Experiment gives TiO2 (I41/amd) a volume of 11.36 Å³/atom (diffraction). Calculations on anatase titania (C2/c before relaxation) with DFT-LDA yield a V/N of 11 Å^3/atom.
Calculations on ordered W0.5Mo0.5S2 (P-6m2, No. 187) ((0001) biaxial strain, ε = -1.5%) with PBE+D3(BJ) yield a lattice parameter along the a axis of 3.104 angstrom, a c of 12.16 angstrom, a density of 6.678 g/cm³, an average distance from each atom to its closest neighbor of 2.394 angstrom, a shortest bond length from W to its first coordination sphere of 2.398 angstrom and a largest W–ligand distance in the first coordination shell of 2.398 angstrom.
With GGA-PBEsol, we obtain for AlGa6As6Sb (Cm, No. 8) a calculated VBM–CBM gap of 0.3 eV.
When Ni5Ba2Ge4 (C2/m) is measured, a = 12.523, b = 4.056, c = 9.503 Å (on the paper's own axes). With r²SCAN, we obtain for Ni5Ba2Ge4 (C2/m, No. 12) ((010) biaxial strain, ε = -1.6%) a lattice parameter along the a axis of 12.28 angstrom, a length of lattice vector b of 4.064 angstrom, a c of 9.387 angstrom, a density of 6.936 g/cm³, an average distance from each atom to its closest neighbor of 2.483 angstrom and a shortest bond length from Ba to its first coordination sphere of 3.349 angstrom.
With PET-OMat-S (machine-learned potential), we obtain for Be3Cd3S5Te (P3m1, No. 156) a ΔEf of -0.6 eV per atom.
In the lab, unstrained Sb2Te3 (tetradymite, R-3m) shows a band gap of 0.3 eV (298 K). Calculations on antimony tritelluride (R-3m, No. 166) (uniaxial strain ∥ [11-20]: -0.75%) with HSE (remark: doubtful: the step to a band edge, which was taken from another method's bands, may not hold here) yield a calculated VBM–CBM gap of 0.0 eV.
Calculations on Ta2NbSi6 (C222) (+1% biaxial strain in the (001) plane) with PET-OMat-S (machine-learned potential) yield a V/N of 15 Å^3/atom.
Calculations on OsCaSe3 (I4/mcm, No. 140) with GGA-PBE yield a ΔEf of -0.5 eV per atom.
Calculations on Al6P3As2Sb (C2) (+3.6% shear strain between [010] and [001]) with HSE06@PBE yield a calculated VBM–CBM gap of 1.5 eV.
Calculations on Fe2GaAs (P21) with MACE-MPA-0 (machine-learned potential) yield a lowest Γ-point phonon frequency excluding acoustic modes (imaginary reported as negative) of 95.71 cm-1.
Calculations on YNa2Te2F (Cmmm, No. 65) with GW (G0W0@PBE) yield a calculated direct band gap of 2.324 eV.
Calculations on ordered In0.5Ga0.25Al0.25Sb (P-4m2, No. 115) (uniaxial strain ∥ [001]: +3%) with r²SCAN yield an energy relative to the unstrained structure of 4.634 meV/atom and a uniaxial stress (+ tensile, − compressive) of 1.593 GPa.
With GGA-PBE, we obtain for SnTiSi2O8 (I-4m2) a harmonic mean of the directional hole effective masses of 2.041 mₑ.
In the lab, CsLiMoO4 (F-43m) shows an optical gap of 4.2 eV (single crystal, optical absorption edge). Calculations on lithium cesium molybdate (F-43m, No. 216) with MS2 yield a calculated direct band gap of 4.849 eV.
With DFT-LDA, we obtain for HfWTi2O8 (Pmm2) an average DOS within approximately ±0.4 eV of the Fermi level of 0.140 states/eV per atom.
With HSE06@PBE, we obtain for a sheet of Al6Te3SeS2 (remark: doubtful) an electron affinity (EA) of 3.5 eV.
Calculations on Pt3CaSrO8 (R3m, No. 160) with HSE06@PBE yield a calculated direct band gap of 2.738 eV.
With HSE06@PBE, we obtain for ordered Ge0.25Si0.75 (R3m, No. 160) ((0001) biaxial strain, ε = +4.5%) (remark: doubtful: a single step from semilocal orbitals may not be sound here) a calculated direct band gap of 0.334 eV.
With GGA-PBE, we obtain for ReWV2Zr2 (C2/m, No. 12) a V/N of 17 Å^3/atom.
Calculations on mercuric sulfide (P6_3mc, No. 186) (shear strain of +3.38% between the [11-20] and [1-100] directions) with GGA-PBEsol yield an average distance from each atom to its closest neighbor of 2.548 angstrom, a shortest bond length from Hg to its first coordination sphere of 2.547 angstrom and a largest Hg–ligand distance in the first coordination shell of 2.555 angstrom.
With r²SCAN, we obtain for scheelite-type lutetium orthovanadate (I4_1/a, No. 88) (remark: doubtful: it includes the strain energy of another functional's geometry) a ΔEf of -3.2 eV per atom.
With r²SCAN, we obtain for Ga2GeSiO7 (Cm, No. 8) (remark: without LO-TO splitting) a highest phonon wavenumber at q = 0 (without LO–TO splitting) of 1062 cm-1.
In experiments on BAs (zincblende, F-43m), the density is 5.22 g/cm³ (300 K). With rev-vdW-DF2, we obtain for boron arsenide (P6_3/mmc, No. 194) a lattice parameter along the a axis of 3.392 angstrom, a density of 3.846 g/cm³, an average distance from each atom to its closest neighbor of 1.958 angstrom, a shortest bond length from As to its first coordination sphere of 1.958 angstrom and a largest As–ligand distance in the first coordination shell of 1.958 angstrom.
Calculations on 2H-barium manganite (P6_3/mmc, No. 194) with rSCAN (remark: not the ground state; doubtful: it includes the strain energy of another functional's geometry) yield a ΔEf of -2.6 eV per atom.
Experiment gives unstrained Mn2V2O7 (alpha, triclinic, P-1) an ordered moment of 5.19 μB (single crystal, for Mn, 4 K, single-crystal neutron diffraction refinement). With r²SCAN, we obtain for β-manganese pyrovanadate ((100) biaxial strain, ε = +1%) a largest on-site spin moment of 4.369 μB, an energy relative to the unstrained structure of 1.207 meV/atom and a ⟨σ∥⟩ (tension positive) of 1.656 GPa.
With Stillinger-Weber (force field), we obtain for ordered Hg0.4Zn0.6Se0.2Te0.8 (Imm2, No. 44) ((001) biaxial strain, ε = -3%) an energy relative to the unstrained structure of 9.537 meV/atom and a ⟨σ∥⟩ (tension positive) of -1.774 GPa.
With EAM (force field), we obtain for Ni2PtPd (R-3m, No. 166) an elastic constant C44 of 50.37 GPa, a Hill-averaged Poisson ratio of 0.357, a longitudinal wave speed cL in a polycrystal of 4.324 km/s, a polycrystalline transverse sound velocity of 2.036 km/s and a Debye temperature ΘD from the average sound velocity of 291.1 K.
With r²SCAN, we obtain for Ga3AlSb4 (Pmm2) a harmonic mean of the directional hole effective masses of 0.120 mₑ.
With HSE06@PBE, we obtain for Zn3Mg3S5Se (P3m1, No. 156) (uniaxial strain ∥ [11-20]: -0.75%) a calculated VBM–CBM gap of 2.9 eV.
Calculations on MgRbCsSe2 (P-4m2, No. 115) with DFT-LDA yield a Debye temperature ΘD from the average sound velocity of 171.1 K.
With rigid-ion Morse (force field), we obtain for GeSi2O6 (C2) (-0.75% biaxial strain in the (001) plane) an energy relative to the unstrained structure of 0.376 meV/atom and a ⟨σ∥⟩ (tension positive) of -0.564 GPa.
With GGA-PBEsol, we obtain for NiCoAl (I4mm, No. 107) (remark: doubtful) a c of 8.777 angstrom.